Simulation summary

| crystal | symmetry | case | method | remark | result | observed |
|---|---|---|---|---|---|---|
| Ce2 F4 Se1 | R-3m, #166 | (10-11)-oriented surface, 10.5 Å thick | DFT (PBEsol) | - | specific surface energy 0.91 J m⁻² | - |
| intermetallic Mg2PdAl | P63/mmc, #194 | (0001)-oriented surface, 8.6 Å thick | r2SCAN meta-GGA | - | specific surface energy 0.83 J m⁻² | - |
| MgTi5N6 | C2/m | Sn substituting for Ti (site 1 of 3), 1 in 15 | BEEF-vdW | - | N(E) within ~0.4 eV of EF 0.316 states/eV per atom | - |
| intermetallic Ti3IrCo2 | P4/mmm, #123 | cobalt-site platinum, site fraction 1/8 | r2SCAN meta-GGA | doubtful: it relaxed to a cell whose proportions differ from the given one's by over 8% | substitution energy -0.77 eV | - |
| intermetallic ScCoZn | P31m, #157 | cobalt-site iridium (next to 6 Sc and 3 Zn), site fraction 1/9 | r2SCAN meta-GGA | - | N(E) within ~0.4 eV of EF 0.711 states/eV per atom | - |
| palladium indium sulfide (Pd2InS3) | P-3m1, #164 | - | r2SCAN meta-GGA | - | lattice parameter along the a axis 7.187 angstrom; lattice parameter c 5.100 angstrom | - |
| intermetallic CrPt4Ni3 | C2/m, #12 | - | r2SCAN meta-GGA | - | lattice parameter along the a axis 5.407 angstrom; b 5.408 angstrom; lattice parameter c 7.811 angstrom | - |
| intermetallic CaMg6In4 | P-6m2, #187 | - | r2SCAN meta-GGA | - | lattice parameter along the a axis 8.344 angstrom; lattice parameter c 4.545 angstrom | - |
| sodium gold carbide (NaAuC2) | P4/mmm, #123 | (110)-oriented surface, 7.9 Å thick | TASK | - | EA 2.93 eV | - |
| Ti2NbMo3 | Amm2 | (010) surface, 4.4 Å film | DFT-LDA | doubtful | N(E) within ~0.2 eV of EF 1.393 states/eV per atom | - |
| intermetallic MgPtIn4 | I4/mcm, #140 | (100)-oriented surface, 10.3 Å thick | HSE06 hybrid DFT | - | electron work function 3.98 eV | - |
| intermetallic La2PdIn2 | C2/m, #12 | (001)-oriented surface, 11.3 Å thick | DFT (PBEsol) | - | N(E) within ~0.2 eV of EF 0.965 states/eV per atom | - |
| α-Ge3N4 | - | germanium-site rhenium (site 2 of 2), site fraction 1/12 | HSE06 hybrid DFT | doubtful: two programs disagree under PBEsol | maximum spin magnetic moment on a single atom 0.490 μB | - |
| manganese cobalt aluminum boride (MnCoAlB2) | Amm2, #38 | (010)-oriented surface, 10.1 Å thick | N12 | doubtful: it includes the strain energy of another functional's geometry | specific surface energy 3.48 J m⁻² | - |
| C1 Ge3 Si4 | P-4m2, #115 | - | r2SCAN meta-GGA | - | lattice parameter along the a axis 3.700 angstrom; lattice parameter c 10.58 angstrom | - |
| intermetallic IrCoCuAl | - | thin film exposing the (110) face, approx. thickness 8 Å, Ru instead of the outermost Al | DFT (PBEsol) | - | N(E) within ~0.2 eV of EF 1.159 states/eV per atom; spin polarization near the Fermi level -20.62 %; maximum spin magnetic moment on a single atom 1.473 μB | - |
| magnesium tin zinc oxide (MgSn4ZnO6) | Cm, #8 | free-standing 2D crystal, 2L | HISS | - | calculated E_gap 2.26 eV | - |
| thallium copper titanium telluride (TlCuTiTe3) | P-1, #2 | neutral antisite tellurium on the titanium sublattice, supercell size: 36 atoms, reference: pure elements | DFT-LDA | doubtful: it includes the strain energy of another functional's geometry | defect formation energy 2.50 eV | - |
| intermetallic AgGa2Al5 | C2/m, #12 | - | OFR2 | - | N(E) within ~0.4 eV of EF 0.344 states/eV per atom | - |
| WMo4Se10 | Cm | sheet, 1 layer | HSE06+D3(BJ) | doubtful: it includes the strain energy of another functional's geometry | ΔEf -0.56 eV atom⁻¹ | - |
| As2 Cl1 F1 Mg2 O8 Pb2 | C2, #5 | - | DFT (PBEsol) | doubtful: the cell and its end members may not have kept one structure | ΔE_mix vs. C2/c PbMgAsO4F and C2/c PbMgAsO4Cl 9.813 meV per atom | - |
| intermetallic V6IrNi | Pm-3, #200 | iridium-site iron, site fraction 1/4 | DFT (PBEsol) | - | substitution energy 1.06 eV | - |
| Ti3Al7 | P-1 | Ga substituting for Al (site 3 of 4), 1 in 21 | rev-vdW-DF2 | - | N(E) within ~0.4 eV of EF 0.463 states/eV per atom | - |
| Cd4S3Se | Cm | - | TM | - | strong optical absorption onset E_onset at 10 μm⁻¹ 2.702 eV; reflectance at 589 nm 21.10 %; 589 nm refractive index 2.664; extinction coefficient at 589 nm 0.284; 193 nm refractive index 2.081; extinction coefficient at 193 nm 1.648 | CdSe0.25S0.75 (alloy, P63mc): refractive index 2.32 (film, transmission) |